Within PBEsol, ZrV3B4 (Pmm2) (on the lattice of ZrTa3B4) is found to have a N(E) within ~0.2 eV of E_F of 0.441 states/eV per atom.
the ruthenium silicide RuSi2 (Fm-3m, No. 225) was studied in LDA, where its N(E) within ~0.2 eV of E_F equals 0.751 states/eV per atom and its average Fermi velocity equals 5.524 10⁵ m/s.
Hf2ZrS4Te2 (P3m1, No. 156) (at 1 GPa) was studied in r2SCAN+D3(BJ), where its N(E) within ~0.2 eV of E_F equals 0.204 states/eV per atom.
Within optB88-vdW, Nb3In (Pm-3n) is found to have a N(E) within ~0.2 eV of E_F of 1.593 states/eV per atom.
Within LAK, Mg6IrAg2 (P-3m1) (on the lattice of Mg6IrRh2) is found to have a N(E) within ~0.2 eV of E_F of 0.331 states/eV per atom.
rock-salt zinc telluride (Fm-3m, No. 225) was studied in rVV10, where its N(E) within ~0.2 eV of E_F equals 0.587 states/eV per atom and its average Fermi velocity equals 6.045 10⁵ m/s.
L12 Mn3Ge (Pm-3m) was studied in r2SCAN+rVV10, where its N(E) within ~0.2 eV of E_F equals 0.604 states/eV per atom, its average Fermi velocity equals 2.704 10⁵ m/s, its spin polarization around the Fermi energy equals -42.16 % and its maximum spin magnetic moment on a single atom equals 3.211 μ_B. When Mn3Ge (Pm-3m) is measured, the ordered moment is 0.87 μB (powder, for Mn, saturation magnetisation per Mn).
Ti2MoZn intermetallic (Fm-3m, No. 225) was studied in r2SCAN+SOC, where its N(E) within ~0.2 eV of E_F equals 0.913 states/eV per atom and its average Fermi velocity equals 3.162 10⁵ m/s.
Within HSEsol, WPtAg (P4/nmm) (+1.2% biaxial strain in the (001) plane) is found to have a N(E) within ~0.2 eV of E_F of 0.333 states/eV per atom, an energy relative to the unstrained structure of 4.839 meV atom⁻¹ and a half-trace of the in-plane stress tensor (compression negative) of 4.323 GPa.
Hf2Se3Te (Cm) (at 8 GPa) was studied in r2SCAN+D3(BJ), where its N(E) within ~0.2 eV of E_F equals 0.110 states/eV per atom.
Within LDA, LiCaRuGa3 intermetallic (R3m, No. 160) (-0.75% biaxial strain in the (0001) plane) is found to have a N(E) within ~0.2 eV of E_F of 0.616 states/eV per atom.
Within PBEsol, the iron cobalt aluminum carbide FeCo2AlC (P4/mmm, No. 123) (+2% biaxial strain in the (100) plane, other dimensions held) is found to have a N(E) within ~0.2 eV of E_F of 0.653 states/eV per atom, a spin polarization around the Fermi energy of -30.58 %, a maximum spin magnetic moment on a single atom of 0.529 μ_B, an energy relative to the unstrained structure of 14.85 meV atom⁻¹ and a half-trace of the in-plane stress tensor (compression negative) of 11.36 GPa.